Computed values

According to r2SCAN+rVV10, cuprous chloride-IV has a volume of 17 Å³/atom. Measurements on CuCl (P63mc) find a volume of 21.25 Å³/atom (diffraction).
According to r²SCAN, Cs2HfCl6 (P63mc) has a volume of 32 Å³/atom.
At the HSE level, NaCa2AgSb2 (No. 31) shows a volume of 27 Å³/atom.
According to r2SCAN+rVV10, niobium monoselenide (No. 187) has a volume of 18 Å³/atom.